## CdMnSSe in Cm, monoclinic, biaxially strained by -0.5% in the (001) plane
DFT (PBEsol) results
max. atomic spin moment ms: 4.091 μB
ΔE vs. the undeformed cell: 0.273 meV/atom
average of the two in-plane principal stresses (tension taken as positive): -0.327 GPa

## M'-type DyTaO4
HSE06 hybrid DFT results
remark: not the ground state
max. atomic spin moment ms: 4.912 μB

## CrPS4, free-standing 2D crystal
HSE06 hybrid DFT results
max. atomic spin moment ms: 2.971 μB

## LaBi2FeO6 in R3, at 20 GPa
LAK results
max. atomic spin moment ms: 4.087 μB

## ZnNiO2 in R-3m, rhombohedral
BLYP results
max. atomic spin moment ms: 1.527 μB

## MnTiCl6, free-standing 2D crystal, +1.2% in-plane biaxial strain
DFT (PBE) results
max. atomic spin moment ms: 4.364 μB

## Mo3VTe8 in P-6m2, hexagonal, biaxially strained by -1.5% in the (0001) plane
rev-vdW-DF2 results
max. atomic spin moment ms: 0.715 μB
ΔE vs. the undeformed cell: 5.133 meV/atom
average of the two in-plane principal stresses (tension taken as positive): -2.223 GPa

## FeV2P2O10 in P2_1/c, monoclinic
r2SCAN meta-GGA results
max. atomic spin moment ms: 3.640 μB

## Co6InO8 in I4/mmm, tetragonal
PBE+U results
max. atomic spin moment ms: 2.620 μB

## Fe3AlSi in Pm-3m, cubic
r2SCAN meta-GGA results
max. atomic spin moment ms: 2.167 μB

## PbCaFeBiO6 in F-43m, cubic
revTPSS results
max. atomic spin moment ms: 2.468 μB

## Ge2VSbTe5 in P3m1, trigonal
HSE03 results
max. atomic spin moment ms: 2.102 μB

## NaNiSi2O6 in C222
PBE+U results
max. atomic spin moment ms: 2.150 μB

## Y2MnFeO6 in P-6m2, hexagonal, under 8 GPa
DFT (PBEsol) results
remark: not the ground state
max. atomic spin moment ms: 3.043 μB

## Mg3FeF8 in Cmmm, +3.6% shear strain between [010] and [100]
PBEsol+U results
max. atomic spin moment ms: 3.811 μB

## Ca7FePt2O12 in R32, rhombohedral
r2SCAN meta-GGA results
max. atomic spin moment ms: 3.600 μB

## KVSn3O8 in Cm
PBE+U results
max. atomic spin moment ms: 1.890 μB

## NbTi3Se8 in P-4m2, tetragonal, under 1 GPa
DFT-LDA results
max. atomic spin moment ms: 0.337 μB

## CdMn2ZnTe4 in Pm
DFT (PBE) results
max. atomic spin moment ms: 4.302 μB

## AgCrS2 in R3m, spins ferromagnetic
HSEsol results
max. atomic spin moment ms: 3.010 μB
measured: AgCrS2 (R3m): ordered moment 2.66 μB (for Cr, at 1.5 K, by neutron diffraction, on a powder)

## Ba2RuTaO6 in Fm-3m, cubic
HSE06 hybrid DFT results
max. atomic spin moment ms: 0.780 μB

## CuZn3O4 in C2/m, -1.5% biaxial strain in the (001) plane
r2SCAN meta-GGA results
max. atomic spin moment ms: 0.647 μB

## NiO8I2, sheet
DFT (PBE) results
max. atomic spin moment ms: 1.493 μB

## CsMnI3 in P6_3/mmc, hexagonal, biaxially strained by +2% in the (0001) plane
r2SCAN meta-GGA results
max. atomic spin moment ms: 4.465 μB
ΔE vs. the undeformed cell: 2.785 meV/atom
average of the two in-plane principal stresses (tension taken as positive): 0.514 GPa
measured: unstrained CsMnI3 (P63/mmc): ordered moment 3.7 μB (for Mn, at a low temperature, by neutron scattering)

## Y3Mn13B2 in C222, orthorhombic
DFT (PBE) results
max. atomic spin moment ms: 2.270 μB

## BaMnAsCl in Cm, monoclinic, biaxially strained by +3.6% in the (001) plane
rev-vdW-DF2 results
max. atomic spin moment ms: 4.088 μB
ΔE vs. the undeformed cell: 14.47 meV/atom
average of the two in-plane principal stresses (tension taken as positive): 2.196 GPa

## ordered MnS0.5Se0.5 in P-6m2, hexagonal, under uniaxial strain of +1% in the [1-100] direction
LAK results
max. atomic spin moment ms: 4.156 μB

## HgFe5O8 in I-4m2, tetragonal
r2SCAN meta-GGA results
max. atomic spin moment ms: 4.070 μB

## FeAl2F9 in P-3m1, trigonal
DFT-LDA results
max. atomic spin moment ms: 4.312 μB

## SbCrO3 in P4mm, tetragonal, under 6 GPa
r2SCAN meta-GGA results
max. atomic spin moment ms: 2.737 μB

## Cr9GaGeSi in Pmm2, orthorhombic
DFT (PBE) results
max. atomic spin moment ms: 0.000 μB

## NiWO4 in Cmmm, orthorhombic, AFM, alternating (110) planes
DFT-LDA results
max. atomic spin moment ms: 1.118 μB
measured: NiWO4 (P2/c): ordered moment 2.25 μB (single crystal, for Ni, single-crystal neutron diffraction)